SnCr2MnO6 (R3) by SevenNet-0 (machine-learned potential) → K_0 168 GPa
Bi2Sc2Sb2Te9 (Cm), at 2 GPa by r2SCAN+D3(BJ) → m_e* 0.87 m_0
Zn2Ir4TiHf (I-4m2) by DFT-PBEsol → electronic density of states near the Fermi level (within about 0.4 eV) 0.373 states/eV per atom
NbBi2LiO6 (P21/c) by DFT (r2SCAN) → m_e* 0.73 m_0
Ni3PdRu2GeSi2 (Ama2) by PET-OMat-S (machine-learned potential) → transverse wave speed c_T in a polycrystalline solid 2.914 km/s, θ_D^el 417.7 K
Sn2AgSb (R-3m), (0001)-plane biaxial strain: -1.5% by DFT (r2SCAN) → electronic density of states near the Fermi level (within about 0.2 eV) 0.384 states/eV per atom, ⟨v_F⟩ 10.30 10⁵ m/s, strain energy 1.828 meV per atom, mean in-plane stress σ_∥ (positive = tensile) -0.660 GPa
Cd2Pb4I11Br (Pm) by r2SCAN+rVV10 → formation enthalpy -1.00 eV per atom
MoZrSi2C4 (P3m1), P3m1 ordered phase, 30% dissimilar pairs by DFT-PBEsol → formation enthalpy 0.15 eV per atom
Ti4K2O9 (C2/m) by hybrid DFT (HSE06) → calculated band gap E_g 4.92 eV; vs measured: band gap = 3.54 eV (optical absorption edge)
AlRh2W (P4/mmm), (100)-plane biaxial strain: +1% by vdW-DF-cx → electronic density of states near the Fermi level (within about 0.2 eV) 0.331 states/eV per atom, ⟨v_F⟩ 5.733 10⁵ m/s
BiBa2Li2Sb (Imma), under biaxial strain of +2% in the (001) plane, other dimensions fixed by hybrid DFT (HSE06) → calculated minimum direct energy gap 0.861 eV, strain energy 5.287 meV per atom, mean in-plane stress σ_∥ (positive = tensile) 1.379 GPa
NiCaSi2 (Cmcm) by DFT-PBEsol → θ_D^el 494.8 K
TiSOCl6 (P-1), at 2 GPa by r2SCAN+D3(BJ) → m_e* 2.22 m_0
Nb4O5 (P42/nmc), (110)-plane biaxial strain: -0.8% by PET-OMat-S (machine-learned potential) → strain energy 1.909 meV per atom, mean in-plane stress σ_∥ (positive = tensile) -2.895 GPa
GaIn2Sc9N3 (P-3m1), using the Ti9In2GaN3 cell parameters by DFT (r2SCAN) → ⟨d_NN⟩ 2.249 Å, average of the 2 shortest interatomic distances from the Sc site 2.080 Å
Y2SnC (P63/mmc) by DFT (r2SCAN) → C33 173.7 GPa, C44 53.93 GPa, Poisson's ratio ν_H in the Hill approximation 0.232, polycrystalline longitudinal sound velocity 5.252 km/s, transverse wave speed c_T in a polycrystalline solid 3.103 km/s, θ_D^el 362.6 K